Calculated properties

## LaLuAl2O6 (I-42m)
SevenNet-0 (machine-learned potential) results
remark: without LO-TO splitting
maximum zone-center phonon frequency (no LO-TO splitting): 739 cm^-1

## GeSiO4 (P321), +2% uniaxial strain along [0001]
GGA-PBEsol results
energy relative to the unstrained structure: 3.599 meV atom⁻¹
σ (uniaxial, tension positive): 3.512 GPa

## TiVO4 (Cmmm), +1% uniaxial strain along [001]
GGA-PBEsol results
unit cell dimension a: 6.419 Å
b lattice parameter: 6.480 Å
c-axis length: 2.903 Å
D_calc: 4.477 g/cm³
mean nearest-neighbour (NN) spacing: 1.924 Å
minimum distance from V to its nearest neighbors: 1.916 Å

## GaAlNP (P3m1)
GGA-PBEsol results
remark: without LO-TO splitting
maximum zone-center phonon frequency (no LO-TO splitting): 660 cm^-1

## InAl2As2Sb (Imm2)
PET-OMAD-S (machine-learned potential) results
V/N: 26.4 Å^3/atom

## Hg2ZnSTe2 (Imm2)
GGA-PBEsol results
lowest zone-center optical phonon frequency (negative if imaginary): 14.50 cm^-1

## AgI (F-43m), -3% biaxial strain in the (001) plane
PET-OMAD-S (machine-learned potential) results
V/N: 33.4 Å^3/atom
measured: unstrained AgI (F-43m): volume 34.31 Å³/atom (diffraction)

## Ba2Si (Fm-3m), +1.5% biaxial strain in the (001) plane
rSCAN results
V/N: 44.2 Å^3/atom